GLLB-SC run on orthorhombic perovskite barium metaplumbate, +0.5% strain applied along the [100] axis finished: electron band mass = 0.41 m₀
GFN1-xTB (tight binding) run on PbSi5N8 [Pm] (remark: doubtful) finished: electron band mass = 1.61 m₀
DFT-PBEsol run on indium monosulfide, two-dimensional crystal, uniaxially strained in-plane by -0.75%, normal to a shortest lattice vector finished: E_vac − E_VBM = 6.42 eV
RPBE run on HgTi3 [Pm-3m] finished: DOS near E_F (about ±0.2 eV) = 1.345 states/eV per atom, Fermi velocity averaged over the Fermi surface = 2.016 10⁵ m/s
BLYP run on PdPt3Ir2Si3 [Amm2] finished: DOS near E_F (about ±0.2 eV) = 0.446 states/eV per atom
DFT-PBE run on CsCl-type LiAg (remark: doubtful) finished: Fermi velocity averaged over the Fermi surface = 8.931 10⁵ m/s
DFT-r2SCAN run on aluminum arsenide [Pa-3] finished: calculated bandgap = 0.79 eV; vs expt.: AlAs (cubic, F-43m): band gap = 2.16 eV (indirect)
GW (G0W0@PBEsol) run on zinc-blende aluminum nitride, at a pressure of 3 GPa finished: calculated smallest direct gap = 5.749 eV; vs expt.: AlN (F-43m): smallest direct gap = 5.93 eV (film, spectroscopic ellipsometry)